Simulation summary

Compound  Space group  System  Functional  Calculated smallest direct gap [eV]  experiment
LiBaAs  #187  -  DFT-PBEsol  0.495  -
alpha-Zr2N2S  -  at 4 gigapascals  B3LYP  3.092  -
LaCuS2  #166  -  hybrid DFT (HSE06)  3.674  -
zinc-blende BeO  -  -  TPSS  7.404  BeO (P63mc): band gap 10.5 eV (300 K, average over anisotropy)
AlBAs2  #115  at 6 gigapascals  HSE06@PBE  1.296  -
wurtzite BP  P63mc  +0.8% biaxial strain in the (11-20) plane  DFT-PBE  2.665  BP (F-43m): smallest direct gap 4.25 eV (film, photo- and electroreflectance)
In2AlN3  #119  +3.6% uniaxial strain parallel to [001]  HSE06@PBE  1.396  -
Ca3NSb  Pm-3m  +1.6% uniaxial strain along [001]  GW (G0W0@PBE)  1.105  -